{"formula": "SrHN", "sg": "Pnma", "xc": "DFT-HSE06", "remark": "doubtful: it relaxed to a cell whose proportions differ from the given one's by over 8%", "computed electronic band gap [eV]": 2.69}
{"formula": "IrAuSn4", "sg": "P4/mmm", "case": "(101) surface, 11.3 Å film", "xc": "HISS", "computed electronic band gap [eV]": 0.00}
{"formula": "Al3InO6", "sg": "C2/m, monoclinic", "xc": "HSEsol", "computed electronic band gap [eV]": 2.94}
{"formula": "MgAg2Cu", "sg": "Fm-3m, cubic", "case": "(110) surface, 4.4 Å thick layer", "xc": "DFT-HSE06", "computed electronic band gap [eV]": 0.00}
{"formula": "CsO3", "sg": "P21/c", "xc": "DFT (LDA)", "computed electronic band gap [eV]": 0.00}
{"formula": "lithium azide", "sg": "R-3m, rhombohedral", "case": "(11-20) surface, 9.7 Å thick layer", "xc": "sX-LDA", "computed electronic band gap [eV]": 4.35}
{"formula": "AuAl", "sg": "Pnma, orthorhombic", "case": "(100) surface, 12.4 Å thick layer", "xc": "DFT-HSE06", "computed electronic band gap [eV]": 0.00, "experimental value": "bulk AuAl (phase not stated): band gap = 0 eV (metallic, no gap)"}
{"formula": "PtCu2Al2", "sg": "P3m1, trigonal", "case": "(11-20) surface, 8.1 Å thick layer", "xc": "DFT-r2SCAN", "computed electronic band gap [eV]": 0.00}
{"formula": "AuAlSe2", "sg": "I-42d, tetragonal", "xc": "WC", "remark": "doubtful: the gap is so narrow that the bands may be crossed or inverted", "computed electronic band gap [eV]": 0.10}
{"formula": "NbVC", "sg": "C2/m, monoclinic", "xc": "HISS", "computed electronic band gap [eV]": 0.00}
{"formula": "In3PAs2", "sg": "I-4m2, tetragonal", "case": "(100) surface, 8.5 Å thick layer", "xc": "DFT-HSE06", "computed electronic band gap [eV]": 1.62, "experimental value": "bulk In3PAs2 (alloy, F-43m): band gap = 0.7 eV (0 K, transmission edge and photoluminescence)"}
{"formula": "SrNiO3", "sg": "Pnma", "xc": "DFT-PBEsol", "computed electronic band gap [eV]": 0.00}
{"formula": "Y4CS3", "sg": "I4/mmm", "xc": "DFT (LDA)", "computed electronic band gap [eV]": 0.00}
{"formula": "In4N2PSb", "sg": "Cm, monoclinic", "xc": "DFT-HSE06", "computed electronic band gap [eV]": 0.00}
{"formula": "Ti2Rh8Zn3InGa2", "sg": "I4/mmm", "xc": "SG4", "computed electronic band gap [eV]": 0.00}
{"formula": "Hf2NiZnN", "sg": "P4/nmm, tetragonal", "case": "(100) surface, 13.6 Å thick layer", "xc": "DFT-PBEsol", "computed electronic band gap [eV]": 0.00}
{"formula": "Na3SbCo2O6", "sg": "C2/m, monoclinic", "case": "(010) surface, 13.6 Å thick layer", "xc": "PBEsol+DMFT", "computed electronic band gap [eV]": 2.72}
{"formula": "Na2UO4", "sg": "Pbam", "case": "(100) surface, 11.4 Å film", "xc": "DFT-HSE06", "computed electronic band gap [eV]": 3.59}
{"formula": "Hf8Sn", "sg": "I4/mmm, tetragonal", "case": "(110) surface, 13.4 Å thick layer", "xc": "HISS", "computed electronic band gap [eV]": 0.00}
{"formula": "Rh2InSn", "sg": "I4/mmm, tetragonal", "case": "(100) surface, 6.5 Å thick layer", "xc": "DFT-HSE06", "computed electronic band gap [eV]": 0.00}
{"formula": "CuBS2", "sg": "P21", "xc": "WC", "computed electronic band gap [eV]": 1.04, "experimental value": "CuBS2 (I-42d): optical gap = 3.61 eV (at an unstated temperature, by diffuse reflectance, on a powder)"}
{"formula": "C40 titanium disilicide", "sg": "P6222, hexagonal", "case": "(0001) surface, 4.4 Å thick layer", "xc": "DFT-HSE06", "computed electronic band gap [eV]": 0.00, "experimental value": "bulk TiSi2 (Fddd): band gap = 0 eV (a metal, no gap)"}
{"formula": "V2NiCu", "sg": "P4/mmm, tetragonal", "case": "(110) surface, 7.0 Å thick layer", "xc": "DFT-PBEsol", "computed electronic band gap [eV]": 0.00}
{"formula": "Hf3Zn2In", "sg": "P4/mmm", "xc": "DFT-HSE06", "computed electronic band gap [eV]": 0.00}